## fcc Pb
GGA-PBE results
longitudinal velocity of sound: 2.25 km s⁻¹
shear-wave speed: 1.01 km s⁻¹
Debye temperature: 106 K
experiment: longitudinal speed of sound 2160 m/s (293 K), transverse speed of sound 0.69 km/s (298 K), Debye temperature 86 K (fcc)

## Ba6SbB3S12 in P21/c
HSE06+D3 results
theoretical smallest direct gap: 3.32 eV

## tetragonal TlSe
vdW-DF3-opt2 results
longitudinal velocity of sound: 2.33 km s⁻¹
shear-wave speed: 1.28 km s⁻¹
Debye temperature: 138 K
experiment: Debye temperature 180 K (tetragonal)

## rock-salt CdO
revPBE+D3 results
remark: without LO-TO splitting
top zone-centre optical mode: 254 cm⁻¹
experiment: highest zone-centre phonon 262 cm⁻¹ (rocksalt, infrared measurements)

## CsCl-type HoRh
RPBE results
remark: 4f moments left out
net spin moment: 0.00 μ_B/atom

## orthorhombic SiSe2
GGA-PBE results
theoretical E_gap: 2.21 eV
experiment: SiSe2 (phase not stated): band gap 2.4 eV

## helvine (Be3Mn4Si3O12S)
DFT-LDA results
C33: 168 GPa
C44: 52.3 GPa
C66: 52.3 GPa

## Fe7C3 in Pnma
PBE+D3 results
C33: 448 GPa
C44: 122 GPa
C66: 68.3 GPa

## CdMoTeO6 in P-421m
HSE06+D3 results
remark: D3 may have made this false
heat of formation: -1.49 eV atom⁻¹

## chalcopyrite CuGaTe2 in I-42d, lattice parameters and atomic positions from r2SCAN+rVV10
DD-r²SCANH with spin-orbit coupling results
theoretical smallest direct gap: 1.07 eV
experiment: band gap 1.24 eV (300 K, p-type)

## ZrCl4 in P2/c
PET-MAD (a learned potential that was trained on r²SCAN), at its own relaxed structure and not DFT's results
V/N: 29.2 A^3/atom
experiment: volume 27.82 Å³/atom (diffraction)

## skutterudite CoAs3
B3LYP results
C33: 241 GPa
C44: 83.9 GPa
C66: 83.9 GPa

## hcp Zn in P63/mmc
rVV10 results
V/N: 15.9 A^3/atom
experiment: volume 15.21 Å³/atom (diffraction)

## SrAuSi3 in I4mm
BLYP results
longitudinal velocity of sound: 4.22 km s⁻¹
shear-wave speed: 2.25 km s⁻¹
Debye temperature: 270 K
experiment: Debye temperature 410 K (polycrystal, calorimetric, low-temperature specific heat)

## vysotskite (PdS)
HSE06+D3 results
lattice parameter a: 6.363 Å
cell length c: 6.542 Å
experiment: a = 6.429, c = 6.608 Å (PdS type, tP16)

## orthorhombic Co2Si
AM05 results
net spin moment: 0.13 μ_B/atom